At the r²SCAN level, NiSi (Pmmn) (uniaxial strain ε = -4.5% along [001]) shows a cell volume per atom of 11.2 Å³ per atom. In the lab, unstrained NiSi (Pnma) shows a volume of 12.10 Å³/atom (diffraction). According to GGA-PBE, Sc5Ga2N7 (R-3m) has a calculated E_gap of 0.62 eV. According to vdW-DF-cx, MgGeO2 (P4mm) has a harmonic average of the effective mass of holes over crystal directions of 1.159 m_e. According to GGA-PBE, zinc-blende GaP (F-43m) has a cell volume per atom of 20.9 Å³ per atom. When it is measured, the volume is 20.24 Å³/atom (diffraction). At the LDA level, NiPS3 (C2/m) (+4.5% shear deformation between [100] and [010]) (remark: doubtful: the gap is so narrow that the bands may be inverted) shows a harmonic average of the effective mass of holes over crystal directions of 0.696 m_e. At the r²SCAN level, VW3MoC4N (Cm) (uniaxial strain ε = +2.25% along [100]) shows a cell volume per atom of 10.3 Å³ per atom. According to GGA-PBEsol, Ti2CoCu (Pm) has a density of 6.849 g/cm3, a mean nearest-neighbour (NN) spacing of 2.529 angstrom, a lattice constant a of 2.786 angstrom, a lattice parameter b of 4.223 angstrom, a c of 4.496 angstrom and a β (conventional cell) of 90.25 °. According to r²SCAN, Al4Se3S (P3m1) has an electron effective mass m* of 0.70 m_e. At the HSE03 level, MgCdHF3 (Cmcm) (using the MgZnHF3 cell parameters) shows a calculated min. direct gap of 7.020 eV. According to GGA-PBEsol, KOs2O6 (Fd-3m) has a cell volume per atom of 14.2 Å³ per atom. When it is measured, the volume is 14.25 Å³/atom (diffraction). According to PET-OMat-S (machine-learned potential), PtPdSi2 (Pmn21) has an E_f of -0.61 eV atom⁻¹. At the GGA-PBEsol level, MgGaAlSe4 (I-4) shows a lowest zone-centre optic mode frequency (negative when imaginary) of 76.85 1/cm, an average ε∞ of 6.220, an orientationally averaged refractive index in the long-wavelength limit of 2.494 and a birefringence (ne − no) of 0.060. According to GGA-PBEsol, a 2D form of SnGeBi4Te8 (remark: doubtful) has an electron affinity χ of 4.89 eV. At the PBE+D3(BJ) level, MoSSe (P63mc) (+2.4% biaxial strain in the (0001) plane, other dimensions held) shows a lowest zone-centre optic mode frequency (negative when imaginary) of 29.55 1/cm. At the GGA-PBE level, NiAs-type ScTe (starting from the NiAs-type structure) shows a cell volume per atom of 25.8 Å³ per atom. According to GGA-PBEsol, Hf2Zr4Ni3Pt3Ge6 (P-4m2) has a cell volume per atom of 17.8 Å³ per atom. At the GGA-PBEsol level, ScIn3C3 (P-6m2) (remark: without LO-TO splitting) shows a maximum zone-center phonon frequency (no LO-TO splitting) of 522 1/cm. At the GGA-PBEsol level, NiCu3 (Cmmm) (under 4.5 GPa) shows a density of states N(E) averaged over approximately EF ± 0.2 eV of 0.497 states/eV per atom and a mean Fermi velocity ⟨vF⟩ of 5.566 10⁵ m/s. According to PET-OMAD-S+D3(BJ) (machine-learned potential), K2Na2H4SeS3 (Cm) (+2.25% shear deformation between [100] and [010]) has a strain energy of 1.006 meV/atom and a shear stress component of 0.473 GPa. At the GGA-PBEsol level, RuCuAl (I4mm) shows a lattice constant a of 2.984 angstrom, a c of 8.659 angstrom, a density of 8.254 g/cm3 and a mean nearest-neighbour (NN) spacing of 2.535 angstrom. According to r²SCAN, Li3VF6 (P21/c) has a net magnetic moment μ of 0.20 μB per atom. According to Stillinger-Weber (force field), Cd3Zn3SeTe5 (Cm) (remark: without LO-TO splitting) has a maximum zone-center phonon frequency (no LO-TO splitting) of 289 1/cm. At the GGA-PBEsol level, Hf8C5 (R-3m) (+1% biaxial strain in the (0001) plane) shows a density of states N(E) averaged over approximately EF ± 0.4 eV of 0.406 states/eV per atom, a strain energy of 3.469 meV/atom and an average in-plane stress (σxx + σyy)/2 (tensile > 0) of 3.993 GPa. According to GGA-PBE, TaCr2 (P63/mmc) (under 10 GPa) has a calculated E_gap of 0.00 eV. According to r²SCAN, WN (P63mc) has a cell volume per atom of 11.7 Å³ per atom. Experimentally, WN (P-6m2) has a volume of 10.23 Å³/atom (diffraction). At the SevenNet-0 (machine-learned potential) level, RuNi (R-3m) (+3% biaxial strain in the (0001) plane) shows a strain energy of 31.00 meV/atom and an average in-plane stress (σxx + σyy)/2 (tensile > 0) of 12.48 GPa. According to PW91, SnSi7C8 (P3m1) (remark: doubtful: it includes the strain energy of another functional's geometry) has an E_f of -0.07 eV atom⁻¹. According to GGA-PBE, hcp Ag (P63/mmc) (+1.5% biaxial strain in the (0001) plane) has a lattice strain Δd/d0 of the (0001) planes of -1.196 %. At the LDA level, GaB5N3P3 (P-6m2) shows a harmonic average of the effective mass of holes over crystal directions of 0.183 m_e. According to GGA-PBE, CsLiClBr (R3m) (at 1.5 GPa) has a lattice constant a of 4.178 angstrom, a c of 22.76 angstrom, a density of 3.694 g/cm3, a mean nearest-neighbour (NN) spacing of 2.916 angstrom, a smallest first-neighbour distance of bromine of 2.788 angstrom and a maximum first-shell Br–neighbour separation r_max of 2.788 angstrom. According to PET-MAD-S 1.6+D3(BJ) (machine-learned potential), Na4SrSe2F2 (P4/mmm) has an E_f of -1.99 eV atom⁻¹. At the HSE level, a 2D form of CuInP2Se6 shows a calculated E_gap of 1.62 eV.